Simulation summary

Experiment gives SnO2 (P42/mnm) a shear modulus of 101.8 GPa (rutile), a Young's modulus of 233 GPa, a Poisson's ratio of 0.29 (single crystal, Voigt-Reuss-Hill average of ultrasonic elastic constants), a C11 of 261.7 GPa (cassiterite (rutile structure), 298 K), a C12 of 177.2 GPa (cassiterite (rutile structure), 298 K) and a C13 of 155.5 GPa (cassiterite (rutile structure), 298 K). When rutile stannic oxide is calculated with optB86b-vdW, the effective isotropic shear modulus μ is 86.1 GPa, the Young's modulus of a randomly oriented polycrystal is 224 GPa, the effective isotropic Poisson ratio is 0.299, the single-crystal elastic constant C11 is 223 GPa, the single-crystal elastic constant C12 is 159 GPa and the single-crystal elastic constant C13 is 137 GPa.
Experiment gives HoPO4 (I41/amd) a Young's modulus of 170 GPa (polycrystal, 98% dense) and a Poisson's ratio of 0.299 (polycrystal, 98% dense). We ran LAK on HoPO4 (space group I41/amd) and found that its effective isotropic shear modulus μ is 65.4 GPa, its Young's modulus of a randomly oriented polycrystal is 172 GPa, its effective isotropic Poisson ratio is 0.314, its single-crystal elastic constant C11 is 279 GPa, its single-crystal elastic constant C12 is 33.1 GPa and its single-crystal elastic constant C13 is 108 GPa.
When rock-salt cerium monosulfide is calculated with vdW-DF-cx, the effective isotropic shear modulus μ is 55.5 GPa, the Young's modulus of a randomly oriented polycrystal is 140 GPa, the effective isotropic Poisson ratio is 0.261, the single-crystal elastic constant C11 is 270 GPa, the single-crystal elastic constant C12 is 11.7 GPa and the single-crystal elastic constant C13 is 11.7 GPa.
As measured, V2AlC (P63/mmc) has a shear modulus of 116 GPa (polycrystal, ultrasonic speeds of sound), a Young's modulus of 277 GPa (polycrystal, ultrasonic speeds of sound) and a Poisson's ratio of 0.2 (211 MAX phase). When 211 MAX phase vanadium aluminium carbide is calculated with optB86b-vdW, the effective isotropic shear modulus μ is 135 GPa, the Young's modulus of a randomly oriented polycrystal is 324 GPa, the effective isotropic Poisson ratio is 0.197, the single-crystal elastic constant C11 is 344 GPa, the single-crystal elastic constant C12 is 76.4 GPa and the single-crystal elastic constant C13 is 108 GPa.
When Sb (R-3m) is measured, the shear modulus is 20 GPa (trigonal), the Young's modulus is 79 GPa, the Poisson's ratio is 0.33 (rhombohedral, polycrystal, derived from measured elastic moduli), the C11 is 101.3 GPa (single crystal, 295 K), the C12 is 34.5 GPa (single crystal, 295 K) and the C13 is 26.4 GPa (single crystal, 298 K). When rhombohedral Sb (space group R-3m) is calculated with rVV10, the effective isotropic shear modulus μ is 22.6 GPa, the Young's modulus of a randomly oriented polycrystal is 55.8 GPa, the effective isotropic Poisson ratio is 0.236, the single-crystal elastic constant C11 is 86.3 GPa, the single-crystal elastic constant C12 is 22.6 GPa and the single-crystal elastic constant C13 is 21.4 GPa.
When FeSiO3 (Pbca) is measured, the shear modulus is 52 GPa (295 K, Voigt-Reuss-Hill average of measured elastic constants) and the Poisson's ratio is 0.28 (295 K, Voigt-Reuss-Hill average of measured elastic constants). We ran r²SCAN on iron(II) metasilicate orthopyroxene and found that its effective isotropic shear modulus μ is 52.7 GPa, its Young's modulus of a randomly oriented polycrystal is 132 GPa, its effective isotropic Poisson ratio is 0.251, its single-crystal elastic constant C11 is 150 GPa, its single-crystal elastic constant C12 is 60.0 GPa and its single-crystal elastic constant C13 is 32.4 GPa.
Measurements on InSb (F-43m) find a shear modulus of 23 GPa (isotropic average), a Young's modulus of 61.9 GPa (zincblende, isotropic polycrystal average), a Poisson's ratio of 0.27 (sphalerite), a C11 of 66.7 GPa (cubic, single crystal) and a C12 of 36.7 GPa (single crystal, 298 K, adiabatic). When indium(III) antimonide is calculated with BEEF-vdW, the effective isotropic shear modulus μ is 18.3 GPa, the Young's modulus of a randomly oriented polycrystal is 46.4 GPa, the effective isotropic Poisson ratio is 0.269, the single-crystal elastic constant C11 is 49.8 GPa, the single-crystal elastic constant C12 is 25.4 GPa and the single-crystal elastic constant C13 is 25.4 GPa.
We ran r²SCAN on hexagonal holmium manganite (space group P6₃cm, no. 185) and found that its effective isotropic shear modulus μ is 79.2 GPa, its Young's modulus of a randomly oriented polycrystal is 206 GPa, its single-crystal elastic constant C11 is 238 GPa, its single-crystal elastic constant C12 is 119 GPa, its single-crystal elastic constant C13 is 134 GPa and its single-crystal elastic constant C33 is 341 GPa.
In the lab, PbS (Fm-3m) shows a shear modulus of 31.9 GPa (galena, 298 K, isotropic average), a Young's modulus of 70.4 GPa (ultrasonic pulse echo), a Poisson's ratio of 0.27 (polycrystal), a C11 of 126.1 GPa (rock salt, 300 K) and a C12 of 29.8 GPa (300 K). We ran OFR2 on galena (PbS) (space group Fm-3m) and found that its effective isotropic shear modulus μ is 32.9 GPa, its Young's modulus of a randomly oriented polycrystal is 83.8 GPa, its effective isotropic Poisson ratio is 0.273, its single-crystal elastic constant C11 is 150 GPa, its single-crystal elastic constant C12 is 17.2 GPa and its single-crystal elastic constant C13 is 17.2 GPa.
In experiments on NaMgF3 (Pnma), the shear modulus is 46.7 GPa (perovskite, 298 K, Voigt-Reuss-Hill average). We ran rVV10 on orthorhombic sodium magnesium trifluoride (space group Pnma, no. 62) and found that its effective isotropic shear modulus μ is 42.7 GPa, its Young's modulus of a randomly oriented polycrystal is 108 GPa, its effective isotropic Poisson ratio is 0.258, its single-crystal elastic constant C11 is 139 GPa, its single-crystal elastic constant C12 is 43.6 GPa and its single-crystal elastic constant C13 is 53.2 GPa.
When Y3Fe5O12 (Ia-3d) is measured, the shear modulus is 77.4 GPa (garnet, 298 K, Hill average of single-crystal stiffnesses), the Young's modulus is 206 GPa, the Poisson's ratio is 0.29, the C11 is 269 GPa (garnet, single crystal, 300 K) and the C12 is 110.6 GPa (298 K, ultrasonic velocities). When YIG (yttrium iron garnet) is calculated with r²SCAN, the effective isotropic shear modulus μ is 75.3 GPa, the Young's modulus of a randomly oriented polycrystal is 196 GPa, the effective isotropic Poisson ratio is 0.302, the single-crystal elastic constant C11 is 267 GPa, the single-crystal elastic constant C12 is 114 GPa and the single-crystal elastic constant C13 is 114 GPa.
In experiments on TiCo (Pm-3m), the shear modulus is 54 GPa, the Young's modulus is 143 GPa, the C11 is 203 GPa (rectangular parallelepiped resonance) and the C12 is 129 GPa (rectangular parallelepiped resonance). We ran vdW-DF3-opt2 on B2 TiCo (space group Pm3̄m, no. 221) and found that its effective isotropic shear modulus μ is 59.2 GPa, its Young's modulus of a randomly oriented polycrystal is 160 GPa, its effective isotropic Poisson ratio is 0.347, its single-crystal elastic constant C11 is 246 GPa, its single-crystal elastic constant C12 is 138 GPa and its single-crystal elastic constant C13 is 138 GPa.